DFT results

1. ZrTiSiGe (#6), under uniaxial strain of -0.8% in the [010] direction: SevenNet-l3i5 (machine-learned potential) volume 17 Å³/atom
2. MoMnO<sub>4</sub> (#65): DFT-PBEsol volume 10 Å³/atom [measured: MoMnO4 (C2/m): volume = 14.23 Å³/atom (diffraction)]
3. cotunnite-type barium hydride, under uniaxial strain of -1.2% in the [100] direction: optB88-vdW volume 18 Å³/atom [measured: unstrained BaH2 (Pnma): volume = 18.54 Å³/atom (diffraction)]
4. CoAgSi2 (Pmn21), at 1.5 GPa: vdW-DF-C09 volume 14 Å³/atom
5. AlNbO<sub>2</sub> (#166): DFT-PBEsol volume 10 Å³/atom
6. Be<sub>2</sub>EuSm<sub>4</sub>Zn<sub>3</sub> (#123): PBE+U volume 24 Å³/atom
7. 2H-copper gallium oxide (#194): PBE+U volume 12 Å³/atom [measured: CuGaO2 (R-3m): volume = 11.32 Å³/atom (diffraction)]
8. AlIn<sub>5</sub>N<sub>6</sub> (#157): DFT-PBE volume 15 Å³/atom
9. Cr<sub>2</sub>SbCl (#166): DFT-PBEsol volume 20 Å³/atom
10. IrPd<sub>3</sub> (#187): SevenNet-l3i5 (machine-learned potential) volume 15 Å³/atom
11. SrTi<sub>2</sub>B<sub>2</sub>O<sub>7</sub> (#155), under uniaxial strain of +1.5% in the [11-20] direction: PET-OMat-S (machine-learned potential) volume 16 Å³/atom
12. ordered Si<sub>0.75</sub>Ge<sub>0.25</sub>O<sub>2</sub> (#47), under uniaxial strain of +1.5% in the [100] direction: DFT-r2SCAN volume 8 Å³/atom
13. Ba<sub>2</sub>CaTeO<sub>6</sub> (#87): SCAN (remark: doubtful) volume 15 Å³/atom
14. In<sub>2</sub>GaAlN<sub>4</sub> (#6): GFN1-xTB (tight binding) volume 15 Å³/atom
15. NbPS (#71), under uniaxial strain of +1% in the [100] direction: MACE-MPA-0 (machine-learned potential) volume 16 Å³/atom [measured: unstrained NbPS (Immm): volume = 16.08 Å³/atom (diffraction)]
16. CaZnGeSb<sub>2</sub> (#187): DFT (LDA) volume 27 Å³/atom